Computed values

When PbSb2Te4 [I-4m2, #119] is calculated with PBEsol (remark: without LO-TO splitting), the highest phonon wavenumber at q = 0 (without LO–TO splitting) is 111 1/cm.
When SnGeSi2O8 [C2, #5] (+1.6% [100] uniaxial strain, lateral dimensions fixed) is calculated with PBEsol, the m_h* (harmonic average over directions) is 3.411 m₀, the energy difference ΔE with respect to the unstrained lattice is 0.070 meV per atom and the uniaxial stress (+ tensile, − compressive) is 0.471 GPa.
We ran MACE-MPA-0 (machine-learned potential) on Sr2RuTaO6 [P4/mmm] and found that its isotropic shear modulus μ (Hill approximation) is 65.83 GPa, its Hill-averaged Young's modulus is 173.6 GPa, its C11 is 285.0 GPa, its C12 is 108.8 GPa, its C13 is 106.9 GPa and its C33 is 226.6 GPa.
When Ge3HfSn2O9 [P4mm, #99] is calculated with rVV10, the electron effective mass m* is 0.51 m₀.
When TaWC2 [Fd-3m, #227] is calculated with PBE (remark: doubtful), the D(E) averaged from about 0.4 eV below to about 0.4 eV above E_F is 0.403 states/eV per atom.
When SnGeO2S2 [Cmmm, #65] is calculated with PBE, the average volume per atom is 15.9 Å³ per atom.
When Pb2Ti2P3Cl3 [P-6m2, #187] is calculated with r2SCAN+SOC, the D(E) averaged from about 0.2 eV below to about 0.2 eV above E_F is 0.456 states/eV per atom.
We ran PET-OMAD-S (machine-learned potential) on In2TeS [R-3m] (remark: without LO-TO splitting) and found that its highest phonon wavenumber at q = 0 (without LO–TO splitting) is 144 1/cm.
When ordered NiGe0.25Si0.75 [R3, #146] (biaxial ε_∥ = -1.5%, (0001) plane) is calculated with PBEsol, the average volume per atom is 11.4 Å³ per atom.
When Zn3SSeTe [P3m1, #156] is calculated with Stillinger-Weber (force field), the compression modulus is 91 GPa.
We ran PBEsol on Ag2VNbO6 [Fm-3m, #225] and found that its formation energy from the elements is -1.71 eV per atom.
We ran GFN1-xTB (tight binding) on SiSn [Imm2] (+2.4% biaxial strain in the (001) plane) and found that its energy difference ΔE with respect to the unstrained lattice is 7.427 meV per atom and its average in-plane stress (tensile positive) is 1.820 GPa.
We ran PBEsol on K2TaSbO6 [Fm-3m, #225] and found that its electron effective mass m* is 0.36 m₀.
We ran PBE on BaYAs [I4/mmm] (-2% biaxial strain in the (110) plane) and found that its average volume per atom is 28.3 Å³ per atom.
We ran rev-vdW-DF2 on CrSeTe [P3m1] (+1.5% shear strain between [0001] and [11-20]) and found that its net magnetization is 0.78 μB per atom.
When HfZrTi2Se8 [Pmm2, #25] is calculated with PBEsol, the crystallographic density D_x is 6.505 g/cm^3, the mean NN distance is 2.652 Å, the a-axis length is 4.830 Å, the b-axis lattice constant is 6.543 Å, the c is 8.055 Å and the mean Se-site bond distance (CN = 10) is 3.024 Å.
We ran LDA on CsYCdN2 [P-4m2] and found that its average volume per atom is 23.3 Å³ per atom.
When zinc-blende CdSe is calculated with GW (G₀W₀@PBE), the calculated minimum direct band gap is 1.114 eV. In experiments on it, the band gap is 1.7 eV (zincblende, 300 K).
We ran rev-vdW-DF2 on CuCdSnO3 [P4mm, #99] and found that its D(E) averaged from about 0.4 eV below to about 0.4 eV above E_F is 0.253 states/eV per atom.
When Ge2Si [I-4m2, #119] is calculated with GLLB-SC, the electron effective mass m* is 0.22 m₀.
When BaSrTi2O6 [Amm2] is calculated with PBEsol, the longest O bond length in the first coordination shell is 2.073 Å.
When MoTiCN [Pm, #6] is calculated with r2SCAN, the formation energy from the elements is -0.90 eV per atom.
When Hf3N4 [I-43d, #220] is calculated with PBE, the average volume per atom is 15.6 Å³ per atom.
When YSc4N5 [I4/m] is calculated with PBEsol, the average volume per atom is 11.8 Å³ per atom.
We ran MACE-MPA-0 (machine-learned potential) on Co4GeTi [P-6m2, #187] and found that its formation energy from the elements is -0.17 eV per atom.
When w-AlN (+2% [0001] uniaxial strain, lateral dimensions fixed) is calculated with GW (G₀W₀@LDA), the calculated energy band gap is 5.58 eV. In experiments on unstrained AlN (wurtzite, P63mc), the band gap is 6.28 eV (300 K).
We ran r2SCAN on tetragonal rutile SnO2 and found that its minimum optical phonon frequency ω_min at the Γ point (imaginary modes negative) is 118.7 1/cm.
We ran PBE on Ba2SnPbO6 [Fm-3m, #225] (biaxial ε_∥ = +2%, (001) plane) and found that its crystallographic density D_x is 7.247 g/cm^3, its mean NN distance is 2.288 Å, its minimum distance from Ba to its nearest neighbors is 3.030 Å, its longest Ba bond length in the first coordination shell is 3.075 Å and its ε_⊥ (normal to the (001) plane) is -1.019 %.
We ran PBEsol on ZrBeSi [P63/mmc, #194] and found that its calculated energy band gap is 0.00 eV.
We ran HSE06@PBE on Ga3InO6 [Cm] and found that its calculated minimum direct band gap is 2.870 eV. As measured, In0.5Ga1.5O3 (alloy, monoclinic beta-Ga2O3 type (dominant), C2/m) has a band gap of 4.55 eV (film).
When Cu6InSn [P4/mmm, #123] (biaxial ε_∥ = +1%, (001) plane) is calculated with PBE+D3(BJ), the average volume per atom is 14.2 Å³ per atom.
We ran LDA on ordered MoS0.25Se1.75 [Cm, #8] (biaxial ε_∥ = +1.6%, (100) plane) (remark: doubtful) and found that its electron effective mass m* is 0.62 m₀.